[r²SCAN+SOC] BiNb₆Sb (space group Pm-3, No. 200): D(E) averaged from about 0.4 eV below to about 0.4 eV above EF = 0.592 states/eV per atom
[HSE06+D3(BJ)] HgSTeZn (space group P3m1, No. 156): computed band gap = 0.60 eV
[MACE-MPA-0 (machine-learned potential)] ordered AlAs₀.₅P₀.₅ (space group Pmc2₁, No. 26): formation energy from the elements = -0.55 eV per atom
[DFT-PBEsol] rhombohedral Sb (space group R-3m), (10-11) surface, 18.0 Å film: computed band gap = 0.00 eV; vs observed: bulk Sb (amorphous): band gap = 0.1 eV
[revPBE] ordered TaAs₀.₅P₀.₅(010) surface (space group Imm2, No. 44), 6.8-Å-thick slab: D(E) averaged from about 0.2 eV below to about 0.2 eV above EF = 0.528 states/eV per atom
[DFT-PBEsol] CaCu₄Li (space group Cmmm, No. 65), (100) biaxial strain ε = +0.5% (a {11-20} plane of the underlying hexagonal structure): D(E) averaged from about 0.4 eV below to about 0.4 eV above EF = 0.393 states/eV per atom
[DFT-PBEsol] Pb₅S₂Se₂Te(100) surface (space group I4mm, No. 107), 6.5-Å-thick slab: surface energy σ = 0.47 J/m2
[DFT-r2SCAN] AgAsCa (space group P31m, No. 157), neutral vacant Ca site (Va_Ca), supercell of 27 atoms: avg. 1NN radial relaxation around the defect (+ outward, − inward) = -0.040 angstrom, maximum displacement of a host atom from its unrelaxed position = 0.113 angstrom
[DFT (LDA)] Co₂Ni₂Pd(110) surface (space group I4mm, No. 107), 7.1-Å-thick slab: net magnetic moment μ = 1.04 μ_B/atom
[DFT-PBE] rock-salt NaCl (space group Fm-3m, No. 225): volume per atom = 22.9 Å³ per atom; vs observed: volume = 22.43 Å³/atom (298 K, diffraction)
[DFT (LDA)] InGaSb2 (space group P3m1), (11-20) surface, 9.1 Å film (remark: doubtful: it includes the strain energy of another functional's geometry): surface energy σ = 0.46 J/m2
[DFT-r2SCAN] MoSeTe (space group P-3m1, No. 164), 2D slab, 1 layer thick (remark: doubtful: it includes the strain energy of another functional's geometry): formation energy from the elements = -0.49 eV per atom